First-principles data

Task: estimate the DFT (LDA) result for cubic GeSe₂ in No. 205 (remark: doubtful).
Answer: average DOS within approximately ±0.4 eV of the Fermi level 0.206 states/eV per atom

Q: What does PBE0@PBE give for monoclinic Ga₄SbP₃As₂ in No. 8 (+2% biaxial strain in the (001) plane)?
A: The computed band gap is 0.95 eV.

Task: estimate the DFT-PBEsol result for Al2ScN3 in P3m1 (+3% uniaxial strain along [1-100]).
Answer: low-frequency dielectric constant 11.1

Task: estimate the DFT-PBEsol result for Sc2GeSiO7 in Cm (+3% biaxial strain in the (001) plane).
Answer: longest Ge–X distance (X = first-shell neighbor) 1.757 Å and (001) out-of-plane strain -3.091 %

Q: What does DFT-PBE give for high-temperature cubic Ni₃Sn?
A: The cell volume per atom is 13.1 Å³ per atom.
In experiments on Ni3Sn (Fm-3m), the volume is 13.37 Å³/atom (diffraction).

Q: What does DFT-PBEsol give for cubic NaCl in No. 225 (on the lattice of NaBr)?
A: The average nearest-neighbor distance is 2.965 Å and the mean bond length between the Cl site and its 6 nearest neighbours is 2.965 Å.

Task: estimate the optB88-vdW result for cubic RuCoNi₂ in No. 216 (on the lattice of FeCoNi2).
Answer: magnetic moment per atom 0.81 Bohr magnetons per atom

Q: What does DFT-PBE give for monoclinic La₂ScInO₆ in No. 14 (+1.12% shear strain between [010] and [001])?
A: The strain-induced change in total energy is 0.350 meV atom⁻¹ and the shear component of the stress tensor is 0.717 GPa.